DFT results

* Pb₂BaTe₃ (C2/m): HSE06 computed band-gap energy 1.8 eV
* TiSiNbGe₃ (C2), (100) face, 8.6 Å film: r²SCAN+SOC computed band-gap energy 0.0 eV
* CuRh₅ (P4/mmm), (101) face, 10.4 Å film: HSEsol computed band-gap energy 0.0 eV
* Mn2FeGa, (110) film, about 8 Å thick, with Sn for the outermost Ga: HSE06 computed band-gap energy 0.0 eV
* In2BiSe (C2/m): HSE12s+SOC computed band-gap energy 0.0 eV
* CoAuCu4Sn6 (P-3m1), (10-10) surface, 10.6 Å film: HSE06 computed band-gap energy 0.0 eV
* ZnScMg₂ (P4mm), (110) face, 4.4 Å film: vdW-DF computed band-gap energy 0.0 eV
* InZn₃Ag₃ (P6₃/m), (0001) face, 4.6 Å film: HSE12s computed band-gap energy 0.0 eV
* FeCoAl2 (Fm-3m), (110) surface, 4.0 Å film: HSE06 computed band-gap energy 0.0 eV
* AlGaInB₂Sb₅ (Cm): r2SCAN (remark: doubtful: the gap is so narrow that the bands may be crossed or inverted) computed band-gap energy 0.0 eV
* UBN (Cmcm), (100) surface, 7.1 Å film: optPBE-vdW computed band-gap energy 0.0 eV
* CoNd₂BaO₅ (Immm): r2SCAN computed band-gap energy 0.0 eV
* MnCr₅, (100)-oriented film, about 13 Å thick ({100} on the underlying cubic axes), with Ti for the outermost Cr: r2SCAN (remark: doubtful) computed band-gap energy 0.0 eV
* Sc2SnN (R-3m), (11-20) surface, 6.5 Å film: HSE06 computed band-gap energy 0.0 eV
* Ca4FeO5 (I4/m), (100) surface, 7.3 Å film: HSE06 computed band-gap energy 1.9 eV
* Sr5Se4Te (I4/m), (100) surface, 9.9 Å film: GW (G0W0 from r²SCAN) computed band-gap energy 4.1 eV
* Ti3MoAl2 (P-3m1), (10-10) surface, 7.7 Å film: LDA computed band-gap energy 0.0 eV
* AlCuCa, (100)-oriented film, about 14 Å thick (on the ordered crystal's own axes): HSE06 computed band-gap energy 0.0 eV
* CoNi2, (001) film, about 10 Å thick, with Ru for the outermost Ni: PBEsol computed band-gap energy 0.0 eV
* Li4CuNCl2 (Immm), (100) surface, 9.0 Å film: EV93 computed band-gap energy 0.0 eV
* double perovskite NbLa₂LiO₆, (010) face, 11.5 Å film: HISS computed band-gap energy 5.5 eV
* NiCo₂Fe₉Mn₃ (Cm): HSE06 computed band-gap energy 0.0 eV
* Zr₂N₂O (C2/m), (110) face, 11.7 Å film: HSE06 computed band-gap energy 2.7 eV
* Ir2NiCu2Al5 (Amm2), (010) surface, 8.3 Å film: HISS computed band-gap energy 0.0 eV
* potassium metaniobate (P4mm): MN15 computed band-gap energy 4.6 eV
* ZnLaSi (P6₃/mmc), (112̄0) face, 8.3 Å film: r²SCAN+rVV10 computed band-gap energy 0.0 eV
* MgZn2S3 (Imm2), (010) surface, 5.8 Å film: sX-LDA computed band-gap energy 3.4 eV
* CuAuYSi₂, (100)-oriented film, about 10 Å thick: vdW-DF3-opt2 computed band-gap energy 0.0 eV
* Zn₅Hf₄Ca (P4/mmm): HSEsol computed band-gap energy 0.0 eV
* Al₂Ga₄PSb₂As₃ (P1): PBEsol computed band-gap energy 0.5 eV
* BaBiS2F (P4/nmm), (101) surface, 11.8 Å film: HSE06 computed band-gap energy 0.8 eV
* MoWS₂Se₂ (P2/m), isolated sheet, 3 layers: optB86b-vdW computed band-gap energy 1.0 eV; vs observed: MoWS2Se2 (alloy, P63/mmc): optical gap = 1.74 eV (nanostructure, UV-Vis absorbance)